Computed values

## ZrRb<sub>2</sub>As<sub>2</sub> (space group No. 72)
HSE06 with spin-orbit coupling results
computed band gap: 1.20 eV

## Ca<sub>2</sub>GeS<sub>4</sub> (space group No. 62)
hybrid DFT (HSE06) results
computed band gap: 3.69 eV

## Ga<sub>12</sub>Sc<sub>7</sub>La<sub>12</sub>SbO<sub>48</sub> (space group No. 148)
DFT (r2SCAN) results
computed band gap: 1.92 eV

## zincblende magnesium telluride
hybrid DFT (HSE06) results
computed band gap: 3.33 eV
experiment: band gap 3.6 eV

## La3Sc5O12 (space group Ia-3d)
hybrid DFT (HSE06) results
computed band gap: 5.23 eV

## SnPtS (space group No. 29)
QSGW results
computed band gap: 1.04 eV

## Sn<sub>2</sub>PbGeTe<sub>4</sub> (space group No. 160)
hybrid DFT (HSE06) results
computed band gap: 0.67 eV

## NaSbSeS (space group No. 9)
r2SCAN+rVV10 results
computed band gap: 1.26 eV

## ZrRa<sub>2</sub>O<sub>4</sub> (space group No. 139)
G0W0 with spin-orbit coupling results
computed band gap: 5.09 eV

## rutile germanium dioxide (space group No. 136)
B3LYP results
computed band gap: 3.65 eV
experiment: band gap 4.68 eV (rutile)

## Ir4Si3As (space group Pm)
DFT (r2SCAN) results
computed band gap: 0.00 eV

## CdRu<sub>2</sub>Ta (space group No. 225)
r2SCAN+rVV10 results
computed band gap: 0.00 eV

## CdLi<sub>4</sub>P<sub>2</sub> (space group No. 9)
G0W0 with spin-orbit coupling results
computed band gap: 2.10 eV

## GaAl3As4 (space group P-4m2)
hybrid DFT (HSE06) results
computed band gap: 2.07 eV
experiment: Ga0.25Al0.75As (alloy, F-43m): band gap 2.0 eV (300 K, indirect, Schottky barrier photoresponse)

## PbZnP<sub>8</sub> (space group No. 11)
DFT (r2SCAN) results
computed band gap: 0.21 eV

## Mg<sub>2</sub>GeS<sub>4</sub> (space group No. 227)
G0W0 with spin-orbit coupling results
computed band gap: 1.83 eV

## NiCsO<sub>2</sub> (space group No. 64)
r2SCAN+U results
computed band gap: 1.63 eV

## HgZnSe2 (space group Pna21)
HSE06+D3 results
computed band gap: 1.13 eV

## ZnBeSe2 (space group I-42d)
hybrid DFT (HSE06) results
computed band gap: 3.58 eV

## MgAl2Te4 (space group Pmm2)
hybrid DFT (HSE06) results
computed band gap: 1.37 eV

## ScCaB<sub>3</sub>O<sub>7</sub> (space group No. 4)
DD-r2SCANH results
computed band gap: 8.08 eV

## CdI2-type magnesium chloride
HSE06+D3 results
computed band gap: 7.03 eV
experiment: MgCl2 (R-3m): band gap 9.2 eV

## Cu<sub>3</sub>Ge (copper germanide) (space group No. 139)
DFT (r2SCAN) results
computed band gap: 0.00 eV

## InK<sub>2</sub>RbAs<sub>2</sub> (space group No. 72)
hybrid DFT (HSE06) results
computed band gap: 1.11 eV

## Pd<sub>2</sub>NiCdO<sub>6</sub> (space group No. 65)
r2SCAN+U results
computed band gap: 0.13 eV

## TcMo<sub>2</sub>V (space group No. 225)
DFT (r2SCAN) results
computed band gap: 0.00 eV

## ScMg3Al4B16 (space group P6/mmm)
DFT (r2SCAN) results
computed band gap: 0.00 eV

## Bi<sub>2</sub>NbRb<sub>7</sub>Sb<sub>2</sub> (space group No. 31)
hybrid DFT (HSE06) results
computed band gap: 1.29 eV

## AlZnSbTe (space group No. 156)
hybrid DFT (HSE06) results
computed band gap: 1.88 eV

## CdP (space group No. 61)
hybrid DFT (HSE06) results
computed band gap: 1.14 eV

## IrSc<sub>2</sub>Ba<sub>3</sub>O<sub>9</sub> (space group No. 71)
hybrid DFT (HSE06) results
computed band gap: 1.66 eV

## MgZr3CN3 (space group Pm-3m)
DFT (r2SCAN) results
computed band gap: 0.00 eV